formula  symmetry  case  method  remark  result  lab value
AgCuHgSnTe₄  I4̄, tetragonal  -  hybrid DFT (HSE06)  -  computed bandgap energy 0.3 eV  -
CrB-type HfAl  Cmcm  (111) surface  DFT-PBEsol  -  vacuum work function 4.3 eV  -
orthorhombic dicalcium stannide  -  -  DFT (r2SCAN)  -  formation energy from the elements -0.8 eV atom⁻¹  -
rhombohedral aluminum carbide  -  (0001) surface plane  DFT (r2SCAN)  -  ionization energy 4.1 eV  -
lithium copper manganese chloride (Li₂₃CuMn₄Cl₃₂)  C2/m, monoclinic  -  r²SCAN+U  -  density ρ 2.40 g cm⁻³; decomposition energy (negative if stable) 11 meV/atom  -
hcp zinc  P6₃/mmc, hexagonal  spin polarization neglected  r²SCAN+rVV10  -  V/N 14 A^3/atom  Zn (P63/mmc): volume 15.21 Å³/atom (diffraction)
BaTeO4  P21/c  -  DFT (r2SCAN)  -  V/N 17 A^3/atom  volume 16.71 Å³/atom (295 K, diffraction)
calcium thorium antimonide (CaThSb₂)  R3̄m, rhombohedral  -  r²SCAN+rVV10  -  density ρ 6.56 g cm⁻³; decomposition energy (negative if stable) -32 meV/atom; crystal binding energy relative to isolated atoms 4.74 eV atom⁻¹  -
tetragonal zircon bismuth vanadate  I4₁/amd, tetragonal  (100) surface plane  the study of adsorption in HSE06 (starting from r²SCAN's structures)  -  OH adsorption energy (HSE06) 2.61 eV  -
tetragonal tantalum  P4₂/mnm, tetragonal  (100) surface plane  DFT-PBEsol  -  surface energy per unit area 2.9 J m-2  Ta (phase not stated): mean surface energy 2.5 J/m² (at melting point)
BaZn(CO3)2  R-3  -  DFT (r2SCAN)  -  formation energy from the elements -2.0 eV atom⁻¹  -
CaGe₂B₂O₈  P1̄, triclinic  -  r²SCAN+rVV10  -  V/N 9 A^3/atom  -
La-Ni-Ir compound La₂Ni₃Ir  R3̄m, rhombohedral  (0001) surface plane, spin polarization neglected  DFT (r2SCAN)  -  surface energy per unit area 1.3 J m-2  -
gadolinium vanadium oxide (GdV₃O₉)  P2₁/m, monoclinic  (021) surface plane  HSE06, as a correction to r²SCAN+rVV10  the crystal distorts in a learned potential  ionization energy (HSE06) 8.29 eV; hybrid-functional (HSE06) electron affinity at the most stable facet 6.29 eV  -
Li₂PbGeS₄  I4̄2m, tetragonal  -  optB86b-vdW  -  V/N 21 A^3/atom  -
lanthanum scandium oxide (La₃ScO₆)  Ia3̄, cubic  spin polarization neglected  DFT (r2SCAN)  -  computed smallest direct gap 3.15 eV  -
Sr4Al6O12S  I-43m  (110) surface  DFT (r2SCAN)  may be polar  surface energy per unit area 1.4 J m-2  -
TmIn3Al8P12  P1  -  a fit to the RPA's screening (on r²SCAN's bands)  -  screening wave vector 1.20 Å⁻¹  -
CuZn2GaS4  I-42m  -  DFT (r2SCAN)  -  density ρ 4.27 g cm⁻³; decomposition energy (negative if stable) 3 meV/atom; crystal binding energy relative to isolated atoms 3.53 eV atom⁻¹  -
Lu-Tl compound Lu₃Tl  P6₃/mmc, hexagonal  -  DFT (r2SCAN)  -  bulk modulus 58 GPa  -
Ag2AlBS4  I-4  -  DD-r²SCANH with spin-orbit coupling  -  computed bandgap energy 3.7 eV  -
strontium titanium bismuth oxide (SrTi₂Bi₂O)  P4/mmm, tetragonal  (001) surface plane  DFT (r2SCAN)  on (001), N next to Sr, H to Bi and Sr  r2SCAN activation energy for dissociation of adsorbed NH₃ 1.30 eV; r2SCAN NH₃(g) dissociative chemisorption barrier 0.57 eV; ETS(NH₃ dissociation, r²SCAN) 0.57 eV  -
YHfSn  I4/mmm  -  DFT (r2SCAN)  -  total magnetic moment per atom 0.5 Bohr magnetons per atom  -
hafnium nitride (Hf₄N₃)  R3m, rhombohedral  interstitial oxygen (Oᵢ)  DFT (r2SCAN)  -  interstitial oxygen binding energy 5.16 eV; change in cell volume induced by one extra oxygen atom 0.0 Å3; O-induced change in net cell magnetic moment (one atom added) -4.95 μB  -
KNaTiO3  Cmcm  -  derived from HSE06, and from the study of self-trapping (r²SCAN, with the carrier's self-interaction removed), with any spin-orbit correction  -  computed bandgap with any SOC correction, minus the depth of the electron polaron level 3.67 eV  -
Ag₂In₂GeS₆  Cc, monoclinic  -  hybrid DFT (HSE06)  -  computed smallest direct gap 2.07 eV; computed Eg^SOC 2.06 eV  optical gap 1.96 eV (single crystal, 300 K, at fixed absorption level 300 cm-1, optical transmission), optical gap 2.0 eV (single crystal, 200 K)
zinc tin tantalum nitride (Zn₁₅SnTa₈N₂₄)  P1, triclinic  -  HSEsol  -  V/N 13 A^3/atom  -
MgZnSi2P4  I-4  -  DFT (r2SCAN)  -  formation energy from the elements -0.4 eV atom⁻¹  -
cesium chromium tungsten oxide (Cs₂₄Cr₇WO₂₈)  P1, triclinic  -  hybrid DFT (HSE06)  -  V/N 25 A^3/atom  -
rubidium sodium phosphide (RbNa₂P)  Pmmn, orthorhombic  -  DFT (r2SCAN)  -  clamped-ion permittivity ε∞ computed with the r2SCAN functional 6.07  -
Ta-Ir compound Ta₄Ir  I4/m, tetragonal  (231) surface plane  DFT (r2SCAN)  -  vacuum work function 4.3 eV  -
lutetium copper sulfide (LuCuS₂)  P3m1, trigonal  (101̄1) surface plane  DFT (r2SCAN)  may be polar  surface energy per unit area 0.6 J m-2  -